DFT (PBE) run on monoclinic Hg6STe5 (Cm) finished: volume = 35 Å³/atom
DFT (PBE) run on orthorhombic Ge2SSe (Pmn21), +2.4% shear, axes [100] and [001] (remark: doubtful: it includes the strain energy of another functional's geometry) finished: energy relative to the unstrained cell = 1.281 meV/atom
DFT (LDA) run on monoclinic PdIrSi2 (P21/m) finished: energy of formation = -0.7 eV/atom
DFT (PBE) run on tetragonal ZrHfS4 (I-4m2) (remark: without LO-TO splitting) finished: top optical phonon = 319 cm-1
PBE+D4 run on monoclinic SiC (Cm) finished: density of states within about 0.2 eV of the Fermi level = 0.147 states/eV per atom
AM05 run on monoclinic ZrHfN (Pm) (remark: doubtful: it includes the strain energy of another functional's geometry) finished: energy of formation = -1.3 eV/atom
DFT (r2SCAN) run on orthorhombic Zn3Cu2O5 (Imm2) finished: density = 5.742 g/cm³, mean distance to the nearest neighbour = 1.952 Å, lattice constant a = 3.216 Å, lattice constant b = 16.03 Å, lattice constant c = 4.523 Å, mean distance from the Cu site to its 4 nearest neighbours = 1.956 Å
PET-OMat-S+D3(BJ) (machine-learned potential) run on MoSeS (P-3m1), -0.8% biaxial strain in the (0001) plane finished: volume = 18 Å³/atom
DFT (LDA) run on orthorhombic ZnSiN2 (Pna21), uniaxial strain ε = -1% along [001] finished: calculated band gap = 3.7 eV
DFT (PBE) run on tetragonal Ni8PtMn3 (P4/mmm), +2.4% biaxial strain parallel to (001) finished: lattice constant a = 3.717 Å, lattice constant c = 10.47 Å, density = 9.519 g/cm³, mean distance to the nearest neighbour = 2.533 Å, shortest distance from Ni to its first shell of neighbours = 2.515 Å, longest distance from Ni to its first shell of neighbours = 2.628 Å
PBE+D3 run on AuInSeTe (P3m1) finished: volume = 31 Å³/atom
PET-OMAD-S (machine-learned potential) run on rhombohedral AlInAsSb (R3m), pressurized to 0.5 GPa finished: volume = 28 Å³/atom
hybrid DFT (HSE06) run on trigonal ZnCoO2 (P3m1), P3m1-ordered, unlike-pair fraction 33% finished: largest spin moment on one atom = 2.671 μB
DFT (r2SCAN) run on CsCl-type MnPt (remark: not the ground state) finished: density of states within about 0.2 eV of the Fermi level = 0.446 states/eV per atom, mean Fermi velocity = 7.362 10⁵ m/s, spin polarisation near the Fermi level = -31.51 %, largest spin moment on one atom = 4.101 μB, energy relative to the P4/mmm structure = 19.84 meV/atom; vs experiment: MnPt (P4/mmm): ordered moment = 4.3 μB (powder, for Mn, 295 K, neutron diffraction)
DFT (PBE) run on monoclinic AlGaSc2N4 (C2/m) finished: lowest optical phonon at the zone centre (negative if imaginary) = 137.3 cm⁻¹
revPBE run on hexagonal SnSiC2 (P63mc), +1.5% shear, axes [1-100] and [0001] finished: calculated smallest direct gap = 2.493 eV
DFT (PBEsol) run on defect chalcopyrite In2ZnSe4, +1.5% biaxial strain parallel to (001) finished: volume = 27 Å³/atom; vs experiment: unstrained In2ZnSe4 (I-4): volume = 26.60 Å³/atom (diffraction)
SevenNet-0 (machine-learned potential) run on tetragonal InKF4 (I4/mcm) (remark: doubtful) finished: volume = 15 Å³/atom
GFN1-xTB (tight binding) run on orthorhombic SnGeSi (Imm2), uniaxial strain ε = +2% along [100] finished: energy relative to the unstrained cell = 2.391 meV/atom, uniaxial stress, positive in tension = 1.421 GPa
SevenNet-l3i5 (machine-learned potential) run on tetragonal Au2YP2 (I4/mmm) finished: energy of formation = -0.5 eV/atom
DFT (PBEsol) run on InGaMgO4 (R3m), +3% biaxial strain in the (0001) plane, other dimensions held finished: energy relative to the unstrained cell = 21.69 meV/atom, mean in-plane stress, positive in tension = 9.572 GPa
DFT (PBEsol) run on orthorhombic NbTa2VC4 (Pmm2), uniaxial strain ε = -2.25% along [100] (remark: doubtful: the average over energy may be far from the value at the Fermi level itself, and can even change the other way) finished: density of states within about 0.2 eV of the Fermi level = 0.394 states/eV per atom
DFT (PBEsol) run on rhombohedral Ni3PtSi4 (R3) finished: density of states within about 0.2 eV of the Fermi level = 0.383 states/eV per atom
PBE+D3(BJ) run on Mg2ZnCl6 (C2/m) finished: volume = 22 Å³/atom
DFT (PBEsol) run on hexagonal SnLiSr (P63/mmc) finished: density = 4.320 g/cm³, mean distance to the nearest neighbour = 3.085 Å, lattice constant a = 5.057 Å, lattice constant c = 14.80 Å, mean distance from the Li site to its 7 nearest neighbours = 3.222 Å
MACE-MPA-0 (machine-learned potential) run on Sr3Ru2SnO9 (P4/mmm) finished: shear modulus (Hill average) = 68.84 GPa, Young's modulus (Hill average) = 180.3 GPa, elastic constant C11 = 249.9 GPa, elastic constant C12 = 110.0 GPa, elastic constant C13 = 110.9 GPa, elastic constant C33 = 256.6 GPa
DFT (PBE) run on orthorhombic GaNi2Dy6 (Immm) (remark: 4f levels left out) finished: calculated gap between filled and empty bands at the mesh's k-points, which can be wider than the band gap (0 if under 0.1 eV) = 0.00 eV
PBE+D3(BJ) run on monoclinic GaInTe2 (Pm) finished: volume = 32 Å³/atom
LAK run on rhombohedral ZrCdH6 (R-3m) finished: density of states within about 0.2 eV of the Fermi level = 0.052 states/eV per atom
rev-vdW-DF2 run on rhombohedral PbSi4C3Ge2 (R3m), pressurized to 8 GPa finished: density of states within about 0.2 eV of the Fermi level = 0.199 states/eV per atom
DFT (r2SCAN) run on cubic EuH2 (Fm-3m) finished: mean Fermi velocity = 1.354 10⁵ m/s, largest spin moment on one atom = 6.454 μB
PW91 run on Pd4Se3S5 (R3), -1.6% biaxial strain in the (0001) plane finished: density of states within about 0.4 eV of the Fermi level = 0.578 states/eV per atom